Calculated properties

DFT-HSE06 run on triclinic C18H10Ca2CuO14 [P-1, no. 2] finished: calculated direct gap Eg^dir = 3.58 eV
DFT-r2SCAN run on rhombohedral Ba3AgSbO6 [R-3c, no. 167] finished: magnitude of CQ(O) = 4.20 MHz, highest O NQR frequency = 1.22 MHz
DFT-HSE06 run on rhombohedral Ag3PdBr8 [R-3m, no. 166] finished: size of the largest magnetic moment inside any bromine atomic sphere = 0.18 μ_B, size of the largest magnetic moment inside any silver atomic sphere = 0.14 μ_B
DFT-r2SCAN run on rhombohedral Ag6InGa8 [R-3, no. 148] finished: interband part of Im ε(ω) at a photon energy of 0.5 eV = 149, interband part of Im ε(ω) at a photon energy of 0.75 eV = 100, interband part of Im ε(ω) at a photon energy of 1 eV = 71, interband part of Im ε(ω) at a photon energy of 1.25 eV = 52, interband part of Im ε(ω) at a photon energy of 1.5 eV = 42, interband part of Im ε(ω) at a photon energy of 2 eV = 26
DFT-HSE06 run on HoZnAsO [P4/nmm] (remark: 4f levels left out) finished: calculated direct gap Eg^dir = 1.76 eV
DFT-r2SCAN run on monoclinic ScPd2Cu3 [C2/c, no. 15] finished: abs. cross section per particle volume (small sphere in water, 400–700 nm) = 16 μm²/μm³, abs. cross section per particle volume (small sphere in water, 700–1350 nm) = 6.2 μm²/μm³
DFT-r2SCAN run on orthorhombic Li2C2 [Immm, no. 71] finished: band gap pressure coefficient = -48.4 meV/GPa, calculated dE_g/d ln V = 2.03 eV, K = 41.9 GPa; vs expt.: bulk modulus = 39 GPa (powder, synchrotron XRD in a diamond anvil cell)
DFT-r2SCAN run on tetragonal Ag4Au4Ga [I4/mmm, no. 139] finished: E_f = -0.06 eV/atom